Simulation summary

When a Bi dopant on a Pb site in Pb2 S1 Se1 (R-3m) (1 in 14) is calculated with DFT-PBEsol, the cell parameter a is 4.231 Å, the c lattice constant is 20.87 Å, the mean dopant-site bond length (CN = 6) is 2.911 Å and the per-atom volume change ΔV/V_0 is -0.225 %.
We ran DFT-r2SCAN on Ge3Si3N8 (Pm) and found that its cell parameter a is 7.811 Å, its cell parameter along the b axis is 2.993 Å and its c lattice constant is 7.837 Å.
When δ′-NbN (P6_3/mmc) is calculated with DFT-PBE, the cell parameter a is 2.982 Å, the c lattice constant is 5.567 Å, the theoretical density is 8.285 g/cm³, the mean nearest-neighbour distance is 2.214 Å and the separation of the closest pair of atoms is 2.214 Å. In the lab, it shows a = 2.965, c = 5.535 Å (δ', hexagonal). In the lab, NbN (δ, cubic, B1 (rock-salt), Fm-3m) shows a density of 8.47 g/cm³ (calculated from X-ray lattice constants).
We ran DFT-r2SCAN on a P dopant on a C site in C2 I1 Y3 (P-3m1) (1 in 8) and found that its cell parameter a is 3.788 Å, its c lattice constant is 10.42 Å, its mean dopant-site bond length (CN = 6) is 2.713 Å and its per-atom volume change ΔV/V_0 is 2.735 %.
We ran DFT-PBE on a Ge dopant on a P site in B1 P1 (R-3m) (12.5% Ge) and found that its cell parameter a is 3.250 Å, its c lattice constant is 15.88 Å, its mean dopant-site bond length (CN = 4) is 2.106 Å and its per-atom volume change ΔV/V_0 is 2.479 %.
We ran DFT-PBE on NaAuF4 (sodium gold fluoride) (I4/mcm) and found that its cell parameter a is 5.798 Å and its c lattice constant is 10.71 Å. When it is measured, a = 5.64, c = 10.49 Å (KBrF4 type, X-ray powder diffraction).
We ran DFT-PBE on Nb substituting for Ta (site 1 of 2) in HfTa2ZrSi4 (Pmm2) (under +2% of biaxial strain in the (001) plane ({10-10} on the underlying hexagonal axes), 12.5% Nb) and found that its cell parameter a is 3.107 Å, its cell parameter along the b axis is 8.723 Å, its c lattice constant is 5.115 Å, its mean dopant-site bond length (CN = 12) is 2.883 Å and its per-atom volume change ΔV/V_0 is -0.053 %.
We ran DFT-PBEsol on HfTaNbC3 (hafnium tantalum niobium carbide) (Imm2) and found that its cell parameter a is 3.176 Å, its cell parameter along the b axis is 4.495 Å and its c lattice constant is 9.531 Å.
When a Cl dopant on a N site (site 1 of 4) in Hf6ZrN7 (hafnium zirconium nitride) (C2/m) (7.14% Cl) is calculated with DFT-r2SCAN, the cell parameter a is 10.79 Å, the cell parameter along the b axis is 3.223 Å, the c lattice constant is 9.722 Å, the mean dopant-site bond length (CN = 6) is 2.553 Å and the per-atom volume change ΔV/V_0 is 3.826 %.
When Sb substituting for Ge (site 3 of 8) in Ge2Si (P3m1) (12.5% Sb) is calculated with DFT-r2SCAN, the cell parameter a is 4.008 Å, the c lattice constant is 19.75 Å, the mean dopant-site bond length (CN = 4) is 2.579 Å and the per-atom volume change ΔV/V_0 is 5.084 %.
When Pb substituting for In in chalcopyrite CuInSe2 (I-42d) (1 in 8) is calculated with DFT-PBE, the cell parameter a is 5.893 Å, the c lattice constant is 11.88 Å, the mean dopant-site bond length (CN = 4) is 2.852 Å and the per-atom volume change ΔV/V_0 is 1.378 %.
We ran PBE+D3(BJ) on γ-GaSe (R3m) (under +2% of biaxial strain in the (0001) plane) and found that its cell parameter a is 3.855 Å and its c lattice constant is 23.45 Å. Experiment gives unstrained GaSe (hexagonal, c = 23.86 polytype, R3m) a = 3.74, c = 23.86 Å.
When Nb substituting for Ta in TaWMo (I4mm) (1 in 9) is calculated with DFT-r2SCAN, the cell parameter a is 3.195 Å, the c lattice constant is 9.658 Å, the mean dopant-site bond length (CN = 14) is 2.968 Å and the per-atom volume change ΔV/V_0 is 0.051 %.
We ran DFT-PBEsol on a Pb dopant on an Al site in Al1 As2 Ga3 Sb2 (P-4m2) (1 in 4) and found that its cell parameter a is 4.218 Å, its c lattice constant is 11.90 Å, its mean dopant-site bond length (CN = 4) is 2.871 Å and its per-atom volume change ΔV/V_0 is 2.424 %.
When HfZr3O8 (hafnium zirconium oxide) (I-42m) is calculated with DFT-r2SCAN, the cell parameter a is 5.084 Å and the c lattice constant is 10.44 Å.
We ran DFT-PBEsol on Cd5 Se2 Te3 (I-4m2) and found that its cell parameter a is 4.484 Å, its c lattice constant is 31.49 Å, its theoretical density is 5.785 g/cm³, its mean nearest-neighbour distance is 2.716 Å and its separation of the closest pair of atoms is 2.664 Å.
When a Sb dopant on a Hg site (next to 3 S and 1 Se) in Cd2 Hg2 S3 Se1 (R3m) (1 in 8) is calculated with DFT-PBE, the cell parameter a is 4.283 Å, the c lattice constant is 42.19 Å, the mean dopant-site bond length (CN = 4) is 2.719 Å and the per-atom volume change ΔV/V_0 is 2.062 %.
We ran DFT-PBE on an In dopant on a Hf site (site 2 of 2) in RuHf2NbO8 (ruthenium hafnium niobium oxide) (Cmm2) (1 in 4) and found that its cell parameter a is 6.798 Å, its cell parameter along the b axis is 6.813 Å, its c lattice constant is 6.308 Å, its mean dopant-site bond length (CN = 6) is 2.188 Å and its per-atom volume change ΔV/V_0 is 0.519 %.
When LiCd (P-6m2) is calculated with DFT-PBE, the cell parameter a is 3.110 Å and the c lattice constant is 4.769 Å.
We ran rev-vdW-DF2 on a P dopant on a Se site (site 4 of 5) in Mo2 Se5 Te3 W2 (P3m1) (1 in 15) and found that its cell parameter a is 3.393 Å, its c lattice constant is 26.52 Å, its mean dopant-site bond length (CN = 3) is 2.432 Å and its per-atom volume change ΔV/V_0 is -1.094 %.
When cinnabar-type HgTe (under +2.25% of biaxial strain in the (0001) plane) is calculated with DFT-PBEsol, the cell parameter a is 4.613 Å and the c lattice constant is 9.980 Å.
We ran DFT-PBE on Ba1 Ge2 Mg1 O8 Sr2 (P-3m1) and found that its cell parameter a is 5.684 Å and its c lattice constant is 7.191 Å.
When HfNbN2 (Pmmn) is calculated with DFT-PBEsol, the cell parameter a is 3.030 Å, the cell parameter along the b axis is 5.444 Å, the c lattice constant is 5.265 Å, the theoretical density is 11.45 g/cm³, the mean nearest-neighbour distance is 2.210 Å and the separation of the closest pair of atoms is 2.206 Å.
When IrS2 (iridium sulfide) (Pnma) is calculated with DFT-PBEsol, the cell parameter a is 19.72 Å, the cell parameter along the b axis is 3.575 Å and the c lattice constant is 5.604 Å. Measurements on it find a = 19.791, b = 3.567, c = 5.624 Å (diffraction, on the paper's own axes).
When InGa5P6 (Cm) is calculated with DFT-PBEsol, the cell parameter a is 6.748 Å, the cell parameter along the b axis is 11.69 Å and the c lattice constant is 6.748 Å.
We ran DFT-PBEsol on a N dopant on an O site (site 3 of 4) in WMoO6 (tungsten molybdenum oxide) (Cmm2) (4.17% N) and found that its cell parameter a is 10.75 Å, its cell parameter along the b axis is 10.77 Å, its c lattice constant is 3.876 Å, its mean dopant-site bond length (CN = 2) is 1.922 Å and its per-atom volume change ΔV/V_0 is 0.442 %.
We ran DFT-PBE on the Ti-Ni compound Ti3Ni4 (R-3) and found that its cell parameter a is 11.26 Å and its c lattice constant is 5.049 Å. Measurements on Ti3Ni4 (R-3) find a = 11.24, c = 5.077 Å (diffraction).
We ran r²SCAN+D3(BJ) on HfO2 (hafnium oxide) (P-3m1) and found that its cell parameter a is 3.214 Å and its c lattice constant is 4.590 Å.
We ran DFT-PBE on a Zn dopant on a Ge site in SnGe (tin germanide) (Fmmm) (under +3% of biaxial strain in the (001) plane, 4.17% Zn) and found that its cell parameter a is 5.647 Å, its cell parameter along the b axis is 6.284 Å, its c lattice constant is 11.12 Å, its mean dopant-site bond length (CN = 5) is 2.865 Å and its per-atom volume change ΔV/V_0 is 0.087 %.
When a Cl dopant on a S site in molybdenite (MoS2) (P6_3/mmc) (1 in 16) is calculated with PBE+D3(BJ), the cell parameter a is 3.147 Å, the c lattice constant is 12.08 Å, the mean dopant-site bond length (CN = 3) is 2.507 Å and the per-atom volume change ΔV/V_0 is 0.069 %.
We ran DFT-PBE on RuPd2NiGe2 (ruthenium palladium nickel germanide) (P-4m2) and found that its cell parameter a is 3.697 Å, its c lattice constant is 6.476 Å, its theoretical density is 9.714 g/cm³, its mean nearest-neighbour distance is 2.454 Å and its separation of the closest pair of atoms is 2.447 Å.
We ran DFT-PBEsol on WMoN2 (Pmm2) and found that its cell parameter a is 2.846 Å, its cell parameter along the b axis is 2.851 Å and its c lattice constant is 4.941 Å.